Simulation summary

antifluorite magnesium methanide, +2.25% biaxial strain in the (110) plane, other dimensions held by r2SCAN+D4 (remark: without LO-TO splitting) => highest phonon wavenumber at q = 0 (without LO–TO splitting) 406 cm⁻¹
GaS (gallium monosulfide) (space group R-3m) by rVV10 => mean atomic volume 22.5 Å3/atom; vs experimental value: GaS (P63/mmc): volume 21.57 Å³/atom (diffraction)